First-principles data

EAM (force field) run on Ti₂Zr₃Mg [#123] finished: min. optical phonon freq. at Γ (imag. as negative) = 70.32 1/cm
r2SCAN run on Sn₃Cd₃Se₂Te₄ [#12], on the lattice of Pb3Sn3Se2Te4 finished: D(E) averaged from about 0.4 eV below to about 0.4 eV above EF = 0.115 states/eV per atom
MS-B86bl run on MgCaS₂O₈ [#164] finished: electron effective mass m* = 0.61 m0
PET-OMat-S+D3(BJ) (machine-learned potential) run on Al₃AsSb₂ [#25] finished: Hill shear modulus = 31.26 GPa, modulus of elasticity (Hill average) = 79.86 GPa, polycrystalline Poisson's ratio ν (Hill average) = 0.278, empirical-model Hv = 4.720 GPa, polycrystalline longitudinal sound velocity = 4.967 km s⁻¹, vt (polycrystal) = 2.757 km s⁻¹
SCAN+rVV10 run on SnNi [#59] finished: V/N = 16.2 Å³ per atom; vs observed: SnNi (P63/mmc): volume 18.18 Å³/atom (diffraction)
MACE-MPA-0 (machine-learned potential) run on SnCu₂Sr [#166] finished: bulk modulus K = 49 GPa
HSE06 run on Y₄S₄TeSe [#12] finished: V/N = 28.9 Å³ per atom
r2SCAN run on CdAg₂Se₄ [#88], at 6 GPa (remark: without LO-TO splitting) finished: highest optical phonon frequency at Γ = 238 1/cm
HSE06 run on BiVSr₃O₈ [#160] (remark: without LO-TO splitting) finished: highest optical phonon frequency at Γ = 875 1/cm
HSEsol+SOC run on CuBa₂ [#12] finished: calculated band gap Eg = 0.00 eV
PET-OMat-S (machine-learned potential) run on Co2Al3 [I4/mmm] finished: Hill shear modulus = 67.76 GPa, modulus of elasticity (Hill average) = 175.8 GPa, elastic constant C11 = 187.3 GPa, elastic constant C12 = 148.5 GPa, elastic constant C13 = 110.4 GPa, elastic constant C33 = 191.3 GPa
PBEsol run on Cs2GeF2Cl4 [I4/mmm], at 2 GPa finished: static εr = 5.7
r2SCAN run on BaNaSeF [#129] finished: formation energy = -2.63 eV per atom
LDA run on Ga₃In₂P₄Sb [#160] (remark: doubtful: it includes the strain energy of another functional's geometry) finished: formation energy = -0.22 eV per atom
PET-OMAD-S (machine-learned potential) run on In₂CdSiAs₄ [#121] finished: Hill shear modulus = 27.17 GPa, modulus of elasticity (Hill average) = 70.46 GPa, elastic constant C11 = 83.59 GPa, elastic constant C12 = 46.77 GPa, elastic constant C13 = 45.63 GPa, elastic constant C33 = 77.17 GPa
optB86b-vdW run on SrRaBr₄ [#166] finished: V/N = 36.5 Å³ per atom